Calculated properties

According to DFT (PBEsol), KAlMo2O8 (potassium aluminum molybdate) (P-3m1, trigonal) (remark: without LO-TO splitting) has a highest Γ-point phonon frequency of 995 cm-1. When it is measured, the highest zone-centre phonon is 1003 cm⁻¹ (powder, 295 K, Raman spectroscopy).
According to DFT (PBE), AlInPSb (Pmm2, orthorhombic) (shear strain of +3% between the [010] and [100] directions) (remark: without LO-TO splitting) has a highest Γ-point phonon frequency of 350 cm-1.
According to MEAM (force field), rock-salt titanium nitride (under biaxial strain of +3% in the (110) plane, other dimensions fixed) (remark: without LO-TO splitting) has a highest Γ-point phonon frequency of 514 cm-1.
At the DFT (r2SCAN) level, Al6TaTi (P4/mmm, tetragonal) (remark: without LO-TO splitting) shows a highest Γ-point phonon frequency of 364 cm-1.
According to PET-OMAD-S (machine-learned potential), SnCSi (P3m1, trigonal) (remark: without LO-TO splitting) has a highest Γ-point phonon frequency of 823 cm-1.
At the GFN1-xTB (tight binding) level, ordered Sn0.1Si0.9 (I-4m2, tetragonal) (ε_[001] = -0.5%, uniaxial) (remark: without LO-TO splitting) shows a highest Γ-point phonon frequency of 460 cm-1.
According to DFT (r2SCAN), L10 CuAu (-1% (001) biaxial strain) (remark: without LO-TO splitting) has a highest Γ-point phonon frequency of 193 cm-1.
According to MACE-MPA-0 (machine-learned potential), YAlO3 (yttrium orthoaluminate) (I4/mcm, tetragonal) (remark: without LO-TO splitting) has a highest Γ-point phonon frequency of 771 cm-1.
According to DFT (PBEsol), ordered Ge0.375Si0.625 (Pmm2, orthorhombic) (+1% (001) biaxial strain) (remark: without LO-TO splitting) has a highest Γ-point phonon frequency of 480 cm-1.
At the MACE-MPA-0 (machine-learned potential) level, PtCd4 (P4/nbm) (remark: without LO-TO splitting) shows a highest Γ-point phonon frequency of 136 cm-1.
According to PBE+D3, rock-salt LaSe (Fm-3m) (remark: without LO-TO splitting) has a highest Γ-point phonon frequency of 183 cm-1.
According to DFT-LDA, Al3P2As (P3m1, trigonal) (remark: without LO-TO splitting) has a highest Γ-point phonon frequency of 442 cm-1.
According to PET-OMAD-S (machine-learned potential), ScLaSi (I4/mmm, tetragonal) (remark: without LO-TO splitting) has a highest Γ-point phonon frequency of 306 cm-1.
According to DFT-LDA, BiNb (I41md, tetragonal) (-1.6% (001) biaxial strain) (remark: without LO-TO splitting) has a highest Γ-point phonon frequency of 216 cm-1.
According to GFN1-xTB (tight binding), diamond-cubic Ge (Fd-3m) (remark: without LO-TO splitting) has a highest Γ-point phonon frequency of 229 cm-1. In the lab, it shows a highest zone-centre phonon of 301 cm⁻¹ (Raman spectroscopy).
At the MACE-MPA-0 (machine-learned potential) level, Ag6MgO4 (P63mc) (remark: without LO-TO splitting) shows a highest Γ-point phonon frequency of 530 cm-1.